Computed values

Calculations on CuInSn (P4mm) (at 2 GPa) with PET-OMAD-S (machine-learned potential) yield a volume of 19.7 Å³ per atom.
With PET-OMat-S (machine-learned potential), we obtain for LaPdGa<sub>2</sub>Si (I4mm, no. 107) a lowest optical phonon at the zone centre (negative if imaginary) of 92.10 cm⁻¹.
Calculations on Cs<sub>3</sub>VTe<sub>4</sub> (I-43m, no. 217) with HSE03 yield a theoretical band gap of 1.53 eV.
With rev-vdW-DF2, we obtain for CaAt<sub>2</sub> (P-3m1, no. 164) a formation energy of -1.63 eV per atom.
Calculations on AlB2-type VB2 (P6/mmm) with r2SCAN yield a bulk modulus of 296 GPa. In the lab, it shows a bulk modulus of 262 GPa (high-pressure X-ray diffraction).
Calculations on D03 Fe<sub>3</sub>Ge (+1% uniaxial strain along [111]) with MACE-MPA-0 (machine-learned potential) yield a volume of 12.0 Å³ per atom. Experiment gives unstrained Fe3Ge (P63/mmc) a volume of 12.21 Å³/atom (diffraction).
With CAM-B3LYP, we obtain for YLuIn2O6 (P-3m1) a theoretical band gap of 6.54 eV.
Calculations on C<sub>6</sub>H<sub>6</sub>In<sub>2</sub>I<sub>2</sub>Se<sub>4</sub> (P-1, no. 2) (at 1 GPa) with CHGNet 0.3.0+D3(BJ) (machine-learned potential) yield a volume of 16.8 Å³ per atom.